Simulation summary

AlZnNO (Pmc2_1, no. 26) was studied in GGA-PBEsol, where its average volume per atom equals 11.1 A^3/atom.

Within GGA-PBEsol, copper antimonide (Cu2Sb) (Fm-3m, no. 225) is found to have an average volume per atom of 17.7 A^3/atom. Experimentally, Cu2Sb (P4/nmm) has a volume of 16.28 Å³/atom (diffraction).

Within BEEF-vdW, hafnium indium platinum nitride (Hf4InPtN2) (P-6m2, no. 187) is found to have an average volume per atom of 16.3 A^3/atom.

SnPbSSe (R3m, no. 160) (+1.6% [1-100] uniaxial strain) was studied in GGA-PBEsol, where its average volume per atom equals 26.1 A^3/atom.

Within AM05, Pt2CuAl intermetallic (P4/mmm, no. 123) is found to have an average volume per atom of 13.5 A^3/atom.

Ti2Ir2RhPt3 (Fmmm) was studied in r²SCAN, where its average volume per atom equals 14.5 A^3/atom.

Within MS0, Al2InAsSb2 (Cm, no. 8) is found to have an average volume per atom of 29.1 A^3/atom.

Within r²SCAN, HfZrCo2Cd intermetallic (C2, no. 5) is found to have an average volume per atom of 16.6 A^3/atom.

HfW2O8 (P-3m1) (+0.8% biaxial strain in the (0001) plane) was studied in HSE06+D3, where its average volume per atom equals 16.7 A^3/atom.

Within r²SCAN, lithium bismuth sulfide (Li3BiS4) (I-42m, no. 121) is found to have an average volume per atom of 22.4 A^3/atom.

Cu3TaS2Te2 (Cmm2) was studied in r²SCAN, where its average volume per atom equals 23.5 A^3/atom.

Within LAK, scandium hafnium niobium germanide (Sc2HfNbGe2) (P-4m2, no. 115) is found to have an average volume per atom of 20.4 A^3/atom.

Within PET-OMAD-S (machine-learned potential), CaCu2Zn3 intermetallic (P6/mmm, no. 191) is found to have an average volume per atom of 15.7 A^3/atom.

silver tantalum chloride (AgTaCl6) (R-3, no. 148) (at 0.5 GPa) was studied in rev-vdW-DF2, where its average volume per atom equals 23.8 A^3/atom.

lithium gallium telluride (LiGaTe2) (P3m1, no. 156) was studied in r²SCAN, where its average volume per atom equals 27.0 A^3/atom.

Cd3Ga2 intermetallic (P-3m1, no. 164) was studied in DFT-LDA, where its average volume per atom equals 21.2 A^3/atom.

Within GGA-PBEsol, ordered Ta0.5Nb0.5Si2 (Cm, no. 8) is found to have an average volume per atom of 15.9 A^3/atom.

Within GGA-PBEsol, TaWCoRu5 intermetallic (Immm, no. 71) is found to have an average volume per atom of 13.7 A^3/atom.

Within r²SCAN, gallium oxide (Ga2O3) (Pbcn, no. 60) (+2% [001] uniaxial strain) is found to have an average volume per atom of 9.5 A^3/atom. When unstrained Ga2O3 (C2/m) is measured, the volume is 10.44 Å³/atom (273 K, diffraction).

Within GGA-PBEsol, Mg2OS (I-42d, no. 122) is found to have an average volume per atom of 16.3 A^3/atom.

magnesium telluride (MgTe) (Fm-3m, no. 225) (+1.5% (001) biaxial strain) was studied in r²SCAN, where its average volume per atom equals 26.8 A^3/atom. As measured, unstrained MgTe (P63mc) has a volume of 33.00 Å³/atom (diffraction).

HfSn3O8 (I-42m) was studied in optB86b-vdW, where its average volume per atom equals 11.4 A^3/atom.

Cs2K2OAt2 (I4/mmm) was studied in r²SCAN, where its average volume per atom equals 42.4 A^3/atom.

strontium calcium oxide (SrCa2O3) (Immm, no. 71) was studied in MACE-MPA-0+D3(BJ) (machine-learned potential), where its average volume per atom equals 15.8 A^3/atom.